Simulation summary

With EAM (force field), we obtain for AlMoNiW (space group F-43m, No. 216) (remark: without LO-TO splitting) a highest phonon wavenumber at q = 0 (without LO–TO splitting) of 268 cm-1.
With MACE-MPA-0 (machine-learned potential), we obtain for CRuZr2 (space group P63/mmc, No. 194) (remark: without LO-TO splitting) a highest phonon wavenumber at q = 0 (without LO–TO splitting) of 484 cm-1.
Calculations on NbPd2 (space group Immm) with PBEsol (remark: without LO-TO splitting) yield a highest phonon wavenumber at q = 0 (without LO–TO splitting) of 200 cm-1.
With PBEsol, we obtain for rock-salt PbSe (space group Fm-3m) (-3% uniaxial strain along [001]) (remark: without LO-TO splitting) a highest phonon wavenumber at q = 0 (without LO–TO splitting) of 89 cm-1. When unstrained PbSe (NaCl type, Fm-3m) is measured, the zone-centre TO phonon is 44 cm⁻¹ (77 K).
With PET-OMAD-S (machine-learned potential), we obtain for Al2MoNi (space group Fm-3m, No. 225) (remark: without LO-TO splitting) a highest phonon wavenumber at q = 0 (without LO–TO splitting) of 326 cm-1.
Calculations on Ga3P4Sb (space group I-42m, No. 121) with PET-OMat-S (machine-learned potential) (remark: without LO-TO splitting) yield a highest phonon wavenumber at q = 0 (without LO–TO splitting) of 349 cm-1.
With PET-OMAD-S (machine-learned potential), we obtain for antifluorite potassium sulfide (remark: without LO-TO splitting) a highest phonon wavenumber at q = 0 (without LO–TO splitting) of 163 cm-1.
With PBEsol, we obtain for D022 TiAl3 (space group I4/mmm) (remark: without LO-TO splitting) a highest phonon wavenumber at q = 0 (without LO–TO splitting) of 350 cm-1.
Calculations on LaIr2Si2 (space group I4/mmm) with PET-OMAD-S (machine-learned potential) (remark: without LO-TO splitting) yield a highest phonon wavenumber at q = 0 (without LO–TO splitting) of 405 cm-1.
Calculations on ordered Ga0.75Al0.25P (space group P-4m2, No. 115) with PBEsol (remark: without LO-TO splitting) yield a highest phonon wavenumber at q = 0 (without LO–TO splitting) of 451 cm-1.
With EAM (force field), we obtain for ordered Mo0.5W0.5Al3 (space group P4/mmm, No. 123) (remark: doubtful: it relaxed to a cell whose proportions differ from the given one's by over 8%; without LO-TO splitting) a highest phonon wavenumber at q = 0 (without LO–TO splitting) of 276 cm-1.
With PBEsol, we obtain for CaSi2 (space group I4/mmm) (remark: without LO-TO splitting) a highest phonon wavenumber at q = 0 (without LO–TO splitting) of 431 cm-1. Experimentally, CaSi2 (layered Zintl phase, R-3m) has a highest zone-centre phonon of 415 cm⁻¹ (powder, Raman spectroscopy).
Calculations on Al3Cu (space group I4/mmm, No. 139) with PET-OMAD-S (machine-learned potential) (remark: without LO-TO splitting) yield a highest phonon wavenumber at q = 0 (without LO–TO splitting) of 330 cm-1.
Calculations on PtAs2 (space group Pa-3) with PBEsol (remark: without LO-TO splitting) yield a highest phonon wavenumber at q = 0 (without LO–TO splitting) of 281 cm-1.
Calculations on BGaP2 (space group P3m1, No. 156) (+2.4% equibiaxial strain in (0001)) with PBEsol (remark: without LO-TO splitting) yield a highest phonon wavenumber at q = 0 (without LO–TO splitting) of 700 cm-1.
Calculations on CaF2 (space group Fm-3m) (at 4 GPa) with PET-OMAD-S (machine-learned potential) (remark: without LO-TO splitting) yield a highest phonon wavenumber at q = 0 (without LO–TO splitting) of 340 cm-1. In the lab, CaF2 (fluorite, Fm-3m) at ambient pressure shows a highest zone-centre phonon of 320 cm⁻¹ (Raman spectroscopy).